First-principles data

ZrS2 (P21/c), (010) surface, 9.5 Å film / GGA-PBEsol / ionization potential 4.14 eV [measured: ZrS2 (P-3m1): ionisation energy = 6.9 eV (single crystal, (001) face, photoemission threshold)]
I-copper tungsten sulfide (No. 121), sheet, 3 layers / HSE / ionization potential 6.45 eV
α-platinum(IV) oxide (No. 164), sheet, 2 layers / LDA / ionization potential 7.21 eV
CuPt-type InGaAs2, (11-20) surface, 8.3 Å film / RPBE / ionization potential 4.77 eV
Si3 Sn1 (No. 156), (11-20) surface, 8.1 Å film, hydrogen-capped / GGA-PBE / ionization potential 4.78 eV
CdI2-type hafnium diselenide, sheet, 2 layers / LDA / ionization potential 5.67 eV
Hg2 Te3 Zn1 (No. 44), (010) surface, 20.6 Å film / HSEsol / ionization potential 5.51 eV
Be1 Ge1 P4 Sn1 Zn1 (No. 82), (100) surface, 8.1 Å film / GGA-PBEsol / ionization potential 4.98 eV